Calculations on SnKSb (P63mc) with r²SCAN+rVV10 yield an atomic volume of 36.0 Å^3/atom. Experimentally, it has a volume of 35.89 Å³/atom (diffraction).
Calculations on γ′-vanadia with r²SCAN+U, of the electrons alone, at long wavelengths yield a birefringence magnitude of 0.442 and a refractive index n of 2.222. When V2O5 (Pmmn) is measured, the refractive index is 2.42.
With hybrid DFT (HSE06), we obtain for AlScCO (R-3m) a minimum direct CB1–CB2 splitting near the CBM (HSE06, up to 5 eV) of 0.70 eV and a limited density-of-states mass m_d for electrons with the HSE06 hybrid functional of 1.53 m_e.
With r²SCAN with the gap of HSE06, with independent particles, we obtain for YTaRhIrSb2 (I212121) a film extinction coefficient at 365 nm of 2.92 and a 365 nm refractive index (RI) of the film of 4.00.